Computed values

Task: estimate the optB88-vdW result for tetragonal Co$_{3}$Ru$_{3}$WTa [No. 99] (+0.75% biaxial strain parallel to (001)).
Answer: DOS within ~0.2 eV of E$_{F}$ 0.900 states/eV per atom, elastic strain energy 2.104 meV/atom and mean biaxial stress (tension positive) 2.845 GPa

Q: What does DFT (PBE) give for orthorhombic Ta$_{4}$Si$_{3}$Ge [No. 65]?
A: The average volume per atom is 16.2 A^3/atom.

Task: estimate the DFT (r2SCAN) result for tetragonal TaSbO$_{5}$ [No. 107] (remark: doubtful: it includes the strain energy of another functional's geometry).
Answer: formation energy -2.08 eV atom⁻¹

Q: What does DFT (PBEsol) give for hexagonal PbTi$_{3}$ [No. 194]?
A: The average volume per atom is 17.9 A^3/atom.

Q: What does DFT (PBE) give for AgCuO4 [Imma] (-2% uniaxial strain along [010])?
A: The distance from O to its farthest first-shell neighbor is 2.075 Å and the average lateral strain is 0.398 %.

Task: estimate the DFT (PBEsol) result for monoclinic CsBSe$_{3}$ [No. 14] (-3% strain applied along the [010] axis).
Answer: elastic strain energy 1.651 meV/atom and σ$_{uniaxial}$ (tensile > 0) -0.614 GPa

Q: What does PET-OMat-S (machine-learned potential) give for trigonal Mn$_{2}$PCl [No. 156] (remark: not the ground state)?
A: The lowest optical phonon frequency at Γ (imaginary shown as negative) is 53.73 cm⁻¹.

Q: What does PET-OMAD-S+D3(BJ) (machine-learned potential) give for monoclinic CrMoO$_{3}$S$_{3}$ [No. 6]?
A: The compression modulus is 12 GPa.

Task: estimate the DFT (PBEsol) result for NbPt3 [Pm-3m].
Answer: mass density 18.28 g/cm3, average nearest-neighbour interatomic distance 2.793 Å, unit-cell parameter a 3.949 Å and mean distance d$_{avg}$ of the 12 nearest atoms from the Nb site 2.793 Å

Q: What does PBE+U give for CaFeCoO4 [Pmmn]?
A: The computed gap between occupied and unoccupied bands at the sampled k-points (may overestimate the band gap, reported as 0 below 0.1 eV) is 2.04 eV.

Q: What does DFT (PBEsol) give for perovskite SrTaNO2 [I4/mcm] (+1.2% biaxial strain in the (001) plane)?
A: The average volume per atom is 13.1 A^3/atom.

Task: estimate the DFT (PBE) result for orthorhombic CdSeO$_{3}$ (cadmium selenite) [No. 62].
Answer: average volume per atom 14.4 A^3/atom
As measured, it has a volume of 13.43 Å³/atom (298 K, diffraction).

Task: estimate the revPBE result for trigonal tellurium (remark: doubtful: it relaxed to a cell whose proportions differ from the given one's by over 8%).
Answer: average volume per atom 37.4 A^3/atom
Experiment gives it a volume of 34.00 Å³/atom (diffraction).

Task: estimate the Vashishta (force field) result for cubic SiO$_{2}$ (silicon(IV) oxide) [No. 227] (+2.4% strain applied along the [111] axis).
Answer: elastic strain energy 2.295 meV/atom and σ$_{uniaxial}$ (tensile > 0) 1.755 GPa

Task: estimate the DFT (PBEsol) result for hexagonal ScYH$_{6}$O$_{6}$ [No. 174].
Answer: mass density 3.562 g/cm3, average nearest-neighbour interatomic distance 1.169 Å, unit-cell parameter a 6.188 Å, c-axis lattice parameter 3.317 Å and mean distance d$_{avg}$ of the 6 nearest atoms from the Sc site 2.250 Å

Q: What does DFT (PBE) give for trigonal MgPb$_{2}$Se$_{2}$Te [No. 164] (+1.6% strain applied along the [0001] axis)?
A: The electron effective mass is 0.22 m_e.

Task: estimate the PBEsol0 result for trigonal SnO$_{2}$ (tin(IV) oxide) [No. 154].
Answer: computed band gap 4.09 eV
When SnO2 (phase not stated) is measured, the band gap is 3.6 eV (macroscopic bulk).

Task: estimate the RPBE result for LiGa [Fd-3m].
Answer: Fermi-surface average of v$_{F}$ 6.381 10⁵ m/s

Task: estimate the DFT (PBE) result for tetragonal Cd$_{2}$CuMn [No. 123] (-1.2% biaxial strain parallel to (001)).
Answer: average volume per atom 17.2 A^3/atom

Task: estimate the GFN1-xTB (tight binding) result for GaAl5As6 [Pmm2] (+1% uniaxial strain along [010]).
Answer: average volume per atom 22.1 A^3/atom

Task: estimate the GFN1-xTB (tight binding) result for WMoS2Se2 [Pm] (-3% biaxial strain in the (001) plane) (remark: doubtful: it relaxed to a cell whose proportions differ from the given one's by over 8%).
Answer: lowest optical phonon frequency at Γ (imaginary shown as negative) 111.9 cm⁻¹

Task: estimate the DFT (PBE) result for GeSi3C3Sn [Pm] (+0.75% uniaxial strain along [001]).
Answer: DOS within ~0.4 eV of E$_{F}$ 0.127 states/eV per atom, elastic strain energy 0.511 meV/atom and σ$_{uniaxial}$ (tensile > 0) 1.750 GPa

Task: estimate the GFN1-xTB (tight binding) result for rhombohedral CuAg$_{3}$Br$_{4}$ [No. 166] (remark: without LO-TO splitting).
Answer: ω$_{max}$(Γ) 155 cm⁻¹

Q: What does DFT (r2SCAN) give for cubic WO$_{3}$ (tungstic oxide) [No. 221] (remark: doubtful)?
A: The computed lowest direct bandgap is 2.027 eV.
In the lab, WO3 (P21/c) shows a smallest direct gap of 3.5 eV (direct optical gap, photoelectrochemical).

Q: What does DFT (PBEsol) give for orthorhombic NbScH$_{2}$ [No. 47] (+1.6% strain applied along the [100] axis) (remark: without LO-TO splitting)?
A: The ω$_{max}$(Γ) is 1438 cm⁻¹.

Task: estimate the DFT-LDA result for tetragonal Hf$_{2}$CaSrO$_{6}$ [No. 123] (at p = 6 GPa).
Answer: unit-cell parameter a 5.669 Å, c-axis lattice parameter 4.008 Å, mass density 7.487 g/cm3, average nearest-neighbour interatomic distance 2.169 Å, shortest Ca–neighbor distance in the first coordination shell 2.825 Å and distance from Ca to its farthest first-shell neighbor 2.834 Å

Task: estimate the MACE-MPA-0+D3(BJ) (machine-learned potential) result for orthorhombic YCrO$_{3}$ (yttrium orthochromite) [No. 62] (-2% biaxial strain parallel to (100)) (remark: not the ground state).
Answer: average volume per atom 11.0 A^3/atom

Task: estimate the DFT (PBEsol) result for rhombohedral PtRh [No. 166] (+1.12% shear deformation between [0001] and [11$\bar{2}$0]).
Answer: average nearest-neighbour interatomic distance 2.707 Å, shortest Rh–neighbor distance in the first coordination shell 2.707 Å and distance from Rh to its farthest first-shell neighbor 2.732 Å

Q: What does DFT (PBEsol) give for orthorhombic AgYSTe [No. 25] (-1% biaxial strain parallel to (001)) (remark: doubtful: the gap is so narrow that the bands may be inverted)?
A: The hole effective mass (harmonic mean over directions) is 0.719 m_e.

Task: estimate the DFT (PBE) result for cubic ZnMg$_{3}$O$_{4}$ [No. 221].
Answer: average volume per atom 9.8 A^3/atom

Task: estimate the DFT (PBEsol) result for AlCu [P4/mmm] (-2.25% uniaxial strain along [110], other dimensions held).
Answer: average nearest-neighbour interatomic distance 2.557 Å, shortest Al–neighbor distance in the first coordination shell 2.557 Å and distance from Al to its farthest first-shell neighbor 2.761 Å

Q: What does PET-OMat-S (machine-learned potential) give for tetragonal InAs$_{2}$AlN$_{4}$ [No. 115]?
A: The average volume per atom is 13.9 A^3/atom.